Calculated properties

formula  space group  case  theory  remark  magnetic moment [μB per atom]  measured
Mn2SeTe  P-6m2, No. 187  +2.4% biaxial strain in the (0001) plane, other dimensions held  PBE  -  0.0  -
Gd2O2Te  I4/mmm, No. 139  -  PBEsol  -  2.8  -
CuSe2O5  C2/c  +1.5% biaxial strain in the (010) plane, other dimensions held  LDA+U  not the ground state  0.0  -
CoNiO4  -  free-standing 2D crystal, +1% uniaxial strain along a shortest lattice vector  WC  -  0.2  -
karelianite (V2O3)  -  -2% biaxial strain in the (10-10) plane  PBEsol  -  0.4  -
CoNiCu  Cm, No. 8  -  r2SCAN  -  0.8  -
IrCoNiAl3  P3m1, No. 156  -  LDA  -  0.0  -
CaCr4S8  R-3m  spins alternating (10-10) planes  r2SCAN  -  0.0  -
L12 Ni3Ge  -  on the lattice of Ni3Si  PBE  -  0.0  -
L12 AlNi3  -  -  PBEsol  -  0.2  saturation moment per atom 0.0575 μB (L12)
MnP  P63/mmc, No. 194  -  r2SCAN  not the ground state  1.5  MnP (Pnma): saturation moment per atom 0.65 μB (single crystal, 0 K)
Ca2FeNbO6  P4/mmm  -  PBEsol  doubtful  0.2  -
LiCoPO4  I-4, No. 82  -  r2SCAN  -  0.4  LiCoPO4 (olivine, orthorhombic, Pnma): saturation moment per atom 0.5143 μB (along b, pulsed-field magnetization)
Fe2Co2Ni  R3m, No. 160  -  LDA  -  1.7  -
Ag2Pb2Fe3O6  C2/m, No. 12  -  PBE+U  -  0.0  -
Ca5Mn4O12  P-62m, No. 189  -  PBE+U  -  0.7  -
FeAl2  Pmmm, No. 47  -  PBE  -  0.0  -
Fe3Ni6GeSi2  P-3m1, No. 164  -  PBEsol  -  0.8  -
Heusler Ni2VSn  Fm-3m  -  PW91  -  0.2  -
YVSe4  P-6m2, No. 187  on the lattice of BiVSe4  PBE+D3(BJ)  -  0.2  -
alpha′-CoFe  -  -  r2SCAN+rVV10  -  2.4  saturation moment per atom 2.5 μB (ordered CsCl type, 298 K, atomically ordered, approximate value)
2H-VS2  P63/mmc  on the lattice of TaS2  LDA  -  0.2  -
Co2Cr3O8  P63mc, No. 186  -  PBE+U  -  0.3  -
CuAlCr4S8  F-43m, No. 216  +2% biaxial strain in the (111) plane  PW91  -  0.9  -